| Compound | Space group | Case | Functional | Remark | Top optical phonon [cm⁻¹] | observed |
|---|---|---|---|---|---|---|
| CoPdGe$_{2}$ (cobalt palladium germanide) | P2$_{1}$, monoclinic | - | SevenNet-l3i5 (machine-learned potential) | without LO-TO splitting | 257 | - |
| LaTiO2Te | P4/mmm | - | MACE-MPA-0 (machine-learned potential) | without LO-TO splitting | 319 | - |
| Al5P2As3 | R3m | - | SevenNet-l3i5+D3(BJ) (machine-learned potential) | without LO-TO splitting | 440 | - |
| InGaAlP$_{3}$ (indium gallium aluminum phosphide) | P3m1, trigonal | - | GFN1-xTB (tight binding) | without LO-TO splitting | 379 | - |
| WSiC2 | P63mc | -2% biaxial strain in the (0001) plane | PBE | without LO-TO splitting | 816 | - |
| Ta$_{3}$Ti$_{3}$C$_{4}$ (tantalum titanium carbide) | P3m1, trigonal | - | MACE-MPA-0 (machine-learned potential) | without LO-TO splitting | 636 | - |
| Hf$_{2}$SSe$_{3}$ | P3m1, trigonal | -1% (0001) biaxial strain | MACE-MPA-0+D3(BJ) (machine-learned potential) | without LO-TO splitting | 311 | - |
| rhombohedral Li2 Mo1 O6 Ti1 | R3, rhombohedral | - | CHGNet 0.3.0 (machine-learned potential) | without LO-TO splitting | 715 | - |
| γ-TiH | P4$_{2}$/mmc, tetragonal | +3% (001) biaxial strain | PBE | without LO-TO splitting | 1385 | - |
| HfTiS$_{4}$ (hafnium titanium sulfide) | P-3m1, trigonal | +1% (0001) biaxial strain | PET-OMat-S+D3(BJ) (machine-learned potential) | without LO-TO splitting | 348 | - |
| Ba$_{2}$YNbO$_{6}$ (barium yttrium niobium oxide) | Fm-3m, cubic | - | MACE-MPA-0 (machine-learned potential) | without LO-TO splitting | 771 | highest zone-centre phonon 806 cm⁻¹ (powder, Raman) |
| O3-lithium cobalt dioxide | - | -0.5% isotropic strain within the (11-20) plane | PET-MAD-S 1.6 (machine-learned potential) | without LO-TO splitting | 603 | unstrained LiCoO2 (rhombohedral layered, R-3m): highest zone-centre phonon 595 cm⁻¹ (Raman spectroscopy) |
| PtCuAlAs | Pmn21 | - | MACE-MPA-0 (machine-learned potential) | doubtful: it relaxed to a cell whose proportions differ from the given one's by over 8%; without LO-TO splitting | 277 | - |
| ceria (CeO2) | Fm-3m | - | PBEsol | without LO-TO splitting | 435 | highest zone-centre phonon 464 cm⁻¹ (cubic fluorite, ceramic, 300 K, Raman scattering) |
| SnSeTe | - | freestanding sheet | MACE-MPA-0 (machine-learned potential) | without LO-TO splitting | 193 | - |
| intermetallic Fe$_{4}$Pd | I4/mmm, tetragonal | - | PET-OMat-S (machine-learned potential) | without LO-TO splitting | 274 | - |
| GaAl$_{2}$Sb$_{3}$ (gallium aluminum antimonide) | P3m1, trigonal | +1.6% (10-10) biaxial strain | PET-OMAD-S+D3(BJ) (machine-learned potential) | without LO-TO splitting | 323 | - |
| α-As | - | +2.4% strain applied along the [1-100] axis | SevenNet-l3i5+D3(BJ) (machine-learned potential) | without LO-TO splitting | 229 | unstrained As (R-3m): highest zone-centre phonon 257 cm⁻¹ (A1g mode, crystalline arsenic, Raman) |
| Fe3Pb2 | R-3m | - | PET-OMat-S (machine-learned potential) | without LO-TO splitting | 218 | - |
| RbHgCl3 | Pm-3m | - | PBE | without LO-TO splitting | 206 | - |
| SiGe$_{2}$P$_{4}$ | P2$_{1}$/m, monoclinic | - | PET-OMAD-S (machine-learned potential) | without LO-TO splitting | 493 | - |
| BiPSeTe2 | R3m | - | PBE+D3(BJ) | without LO-TO splitting | 263 | - |
| C | Fmmm | - | GFN1-xTB (tight binding) | without LO-TO splitting | 1502 | C (Fmmm): highest zone-centre phonon 1584 cm⁻¹ (nanostructure, Raman) |
| intermetallic HfTaMo$_{2}$ | P4/mmm, tetragonal | - | PET-OMAD-S (machine-learned potential) | without LO-TO splitting | 207 | - |
| Pb$_{2}$FeHgO$_{4}$ (lead iron mercury oxide) | P4/mmm, tetragonal | - | PET-OMat-S (machine-learned potential) | without LO-TO splitting | 599 | - |
| MoCoSi (molybdenum cobalt silicide) | P-62m, hexagonal | - | MACE-MPA-0 (machine-learned potential) | without LO-TO splitting | 396 | - |
| gray selenium (Se) | - | +0.8% (0001) biaxial strain | PET-MAD-S 1.6+D3(BJ) (machine-learned potential) | doubtful: it relaxed to a cell whose proportions differ from the given one's by over 8%; without LO-TO splitting | 222 | unstrained Se (trigonal, P3121): highest zone-centre phonon 29.5 meV (A1 mode, Raman) |
| intermetallic VZn$_{3}$ | Pm-3m, cubic | - | PET-OMat-S (machine-learned potential) | without LO-TO splitting | 250 | - |
| CSi$_{3}$O$_{8}$ | Cmmm, orthorhombic | - | MACE-MPA-0 (machine-learned potential) | without LO-TO splitting | 937 | - |
| PbZrO$_{3}$ (lead zirconium oxide) | P4mm, tetragonal | -1.5% (001) biaxial strain | PBE | without LO-TO splitting | 554 | - |
| W$_{2}$GeSi$_{3}$ | Cmmm, orthorhombic | -1% strain applied along the [100] axis | PBEsol | without LO-TO splitting | 440 | - |
| Ta$_{2}$V$_{3}$MoC$_{6}$ (tantalum vanadium molybdenum carbide) | P3m1, trigonal | - | PET-OMAD-S (machine-learned potential) | without LO-TO splitting | 708 | - |